First-principles data

crystal & symmetry & system & theory & remark & result & experimental value \\
\hline
Hf5CP4 & I4/m, tetragonal & - & PET-OMat-S (machine-learned potential) & - & formation energy per atom -1.15 eV/atom & - \\
rock-salt SnSe(001) surface & - & 12.0 Å thick film & r²SCAN & - & valence band maximum below the vacuum level 4.34 eV & SnSe (orthorhombic (GeS-type, Pnma)): ionisation energy 4.92 eV ((100) face, XPS secondary cut-off) \\
cubic VC & - & - & GGA-PBEsol & - & N(E) within ~0.2 eV of EF 0.546 states/eV per atom; mean carrier speed at the Fermi energy 4.798 10⁵ m/s & - \\
NiAs-type TiAs & P63/mmc & (11-20) surface, 9.0 Å film & GGA-PBE & - & N(E) within ~0.4 eV of EF 0.805 states/eV per atom & - \\
zirconium titanium selenide ZrTiSe4 & P2/m, monoclinic & two-dimensional (2D) nanosheet, 4 monolayers & PBE+D3(BJ) & - & calculated electronic band gap 0.00 eV & - \\
BiSbI6 & R3, rhombohedral & two-dimensional (2D) nanosheet, 1 layer thick & PBEsol+D3 & - & electron affinity χ 4.04 eV & - \\
GaAlAsSb(11-20) surface & P3m1, trigonal & 6.3 Å thick film & GGA-PBE & - & electron affinity χ 4.42 eV & - \\
gadolinium antimonide GdSb & Fm-3m, cubic & - & GGA-PBE & - & net spin moment 3.51 μB per atom & - \\
AlBP2 & Pmc21 & - & GGA-PBEsol & doubtful: the gap is so narrow that the bands may be inverted & conduction-band effective mass 0.36 m_e & - \\
marcasite-type OsP2(010) surface & - & 14.7 Å thick film & HSE & - & electron affinity χ 4.68 eV & - \\
W(110) surface & - & 11.2 Å thick film & GGA-PBEsol & - & average nearest-neighbor distance 2.683 Å; geometric slab thickness excluding atomic radii 8.783 Å; minimum interatomic distance 2.670 Å & - \\
FeCoPt2 intermetallic & Pmmm, orthorhombic & - & EAM (force field) & without LO-TO splitting & ω_max(Γ) 240 cm⁻¹ & - \\